Computed values

formula; space group; case; method; remark; mean atomic volume [Å³ per atom]; expt.
CsCl-type ruthenium aluminide; -; biaxial ε_∥ = -3%, (001) plane; DFT (PBEsol); -; 13; unstrained RuAl (Pm-3m): volume = 13.39 Å³/atom (diffraction)
CdSnPSb; No. 160; at p = 2 GPa; DFT (PBEsol); -; 29; -
ordered Mo0.75W0.25S2; No. 25; biaxial ε_∥ = +0.8%, (010) plane; GFN1-xTB (tight binding); doubtful: it relaxed to a cell whose proportions differ from the given one's by over 8%; 18; -
alpha-sodium molybdate; -; -; LAK; -; 13; volume = 13.50 Å³/atom (298 K, diffraction)
defect chalcopyrite cadmium gallium telluride; -; -; AM05; -; 32; volume = 31.32 Å³/atom (diffraction)
CsCl-type CoTi; -; -; DFT (PBE); doubtful; 13; -
potassium copper bismuth bromide K2CuBiBr6; No. 225; at p = 2 GPa; DFT (PBE); -; 32; -
RuCoPdSi6; P3m1; -; PET-OMat-S (machine-learned potential); -; 15; -
gold iridium vanadium carbide Au2IrV2C5; No. 44; -; DFT (PBE); -; 11; -
manganese zirconium oxide MnZrO3; No. 148; -; rigid-ion Morse (force field); -; 13; -
ordered Ga0.6Al0.4N; No. 160; biaxial ε_∥ = -0.75%, (0001) plane; DFT (r2SCAN); -; 11; -
rutile tin dioxide; -; -; r²SCAN+D3(BJ)-ATM; -; 12; volume = 11.92 Å³/atom (diffraction)